DFT results

- orthorhombic BaFe2Se3 in Pmc21, #26: r2SCAN+rVV10 calculated least direct gap 1.04 eV; vs observed: BaFe2Se3 (Pnma): band gap = 0.25 eV (single crystal, 300 K, optical conductivity onset from reflectivity)
- trigonal K3As2Br9 in P-3m1, #164: r2SCAN+rVV10 electron effective mass 0.34 electron masses
- tetragonal VNi15Sb4 in P4/mmm, #123: r2SCAN meta-GGA calculated band gap with spin-orbit coupling 0.00 eV
- Cu2C3S3 in P-1: r2SCAN meta-GGA bulk modulus 62 GPa
- monoclinic Cs3NaIrO4 in C2/c, #15: r2SCAN meta-GGA magnetic moment 0.0 μB per atom
- rhombohedral Sn2BiSb2 in R-3m, #166: r2SCAN+rVV10 bulk modulus 56 GPa
- trigonal Rb3Ac(AsO4)2 in P-3m1, #164: r2SCAN meta-GGA mean Bader basin volume (Rb) 26.7 Å³, mean Bader basin volume (Ac) 21.8 Å³, mean Bader basin volume (As) 8.0 Å³, mean Bader basin volume (O) 18.5 Å³
- Li3Sc3HfS8 in R-3m: r2SCAN meta-GGA energy above hull 3 meV/atom, cohesive energy 5.10 eV/atom, density 3.41 g/cm³, formation energy with spin-orbit coupling -1.980 eV/atom
- Tl2AgUS4 in P2/m: r2SCAN+rVV10 electrons per atom (filled shells, Tl 6s) 1.8, band centre from the valence band top (filled shells, Tl 6s) -4.79 eV, electrons per atom (filled shells, Tl 6p) 1.0, electrons per atom (filled shells, Ag 4d) 9.8, band centre from the valence band top (filled shells, Ag 4d) -3.44 eV, electrons per atom (filled shells, U 6d) 2.6
- rhombohedral Mn2Fe3Nb(PO4)6 in R3, #146: r2SCAN+U electron mass (in the ab plane) 43 m_e, electron mass (along c) 22 m_e
- cubic RhAl2 in Fd-3m, #227: r2SCAN meta-GGA nearest neighbours (Rh–Al) 2.49 Å
- monoclinic LaMg9Rh3 in C2/m, #12: r2SCAN meta-GGA width of hyperbolic range 0.00 eV, mean interband ε2 from 800 to 2500 nm 47
- orthorhombic bismuth tungstate in Aea2, #41: r2SCAN meta-GGA electron mass (along c) 0.76 m_e, electron mass (along a) 2.3 m_e, electron mass (along b) 24 m_e
- hexagonal La2CoGe3 in P6/mmm, #191: r2SCAN meta-GGA quadrupole coupling size (Ge) 43.2 MHz, highest NQR line (Ge) 7.18 MHz
- RhAsP in P21: HSE06 hybrid DFT calculated band gap 0.9 eV
- MgAg4Al3 in C2/m: r2SCAN meta-GGA reflectance (450 nm) 70 %, reflectance (550 nm) 67 %, reflectance (633 nm) 66 %, reflectance (650 nm) 65 %
- K3Y2CrSe6 in C2/m: r2SCAN+rVV10 effective density of valence states at 300 K 2.6e+19 per cm³, distance to the next valence band of its spin 0.00 eV, distance to the valence top of the other spin 0.05 eV
- Rb2Ce2S5 in Cmce: r2SCAN+rVV10 distance to the next valence band 0.00 eV
- monoclinic LiPaBr5 in C2/c, #15: r2SCAN+rVV10 electron mass (at 3° from [101]) 20 m_e
- monoclinic Ca2MgIr2 in C2/c, #15: r2SCAN meta-GGA mean field temperature 119 K, Curie Weiss temperature 119 K, magnon bandwidth 422 meV
- trigonal RbCaNpBr6 in P-31c, #163: r2SCAN+U band centre from the valence band top (filled shells, Br 4p) -2.33 eV
- GaTiI4 in C2/m: HSE06 hybrid DFT calculated least direct gap 1.07 eV, calculated band gap with spin-orbit coupling 0.74 eV
- orthorhombic InVBr3 in Pnma, #62: r2SCAN+U+rVV10 shifted to the HSE06 gap refractive index at long wavelengths 2.23, electronic permittivity 4.98, refractive index at 589 nm 2.37, birefringence at long wavelengths 0.056, birefringence at 589 nm 0.122, onset of direct absorption at 1 per μm 2.46 eV
- Rb3Np2PuS6 in C2/m: r2SCAN+rVV10 mean Bader charge (Rb) 0.79 e, mean Bader charge (Np) 1.89 e, mean Bader charge (Pu) 1.79 e, mean Bader charge (S) -1.33 e
- orthorhombic HgBePO4 in Pna21, #33: r2SCAN meta-GGA mean Bader basin volume (Hg) 23.3 Å³, mean Bader basin volume (Be) 1.3 Å³, mean Bader basin volume (P) 2.7 Å³, mean Bader basin volume (O) 14.5 Å³
- orthorhombic Sc5CoAu2 in Pbam, #55: r2SCAN meta-GGA absorption of a small sphere in water (400 to 700 nm) 17 μm²/μm³, absorption of a small sphere in water (700 to 1350 nm) 6.3 μm²/μm³
- TiTaCr in Imma: r2SCAN meta-GGA states at the Fermi level 1.21 per eV per atom
- triclinic ZnMnSiO5 in P-1, #2: HSE06 hybrid DFT calculated band gap 3.2 eV
- monoclinic Ag2Br4Cl in C2/m, #12: r2SCAN+rVV10 interband ε2 (3 eV) 1.8, interband ε2 (5 eV) 1.4
- monoclinic Rb3Pb2NpSe6 in C2/m, #12: r2SCAN+rVV10 electrons per atom (filled shells, Rb 4p) 6.0, band centre from the Fermi level (filled shells, Rb 4p) -10.69 eV, electrons per atom (filled shells, Pb 6s) 1.9, band centre from the Fermi level (filled shells, Pb 6s) -6.77 eV, electrons per atom (filled shells, Pb 6p) 1.6, electrons per atom (filled shells, Np 6d) 2.4
- orthorhombic MgPd4Ag in Cmmm, #65: r2SCAN meta-GGA permittivity at 633 nm (ε1) -7.4, permittivity at 633 nm (ε2) 16
- Fe3Ni6Rh in P21/m: r2SCAN meta-GGA formation energy -0.1 eV per atom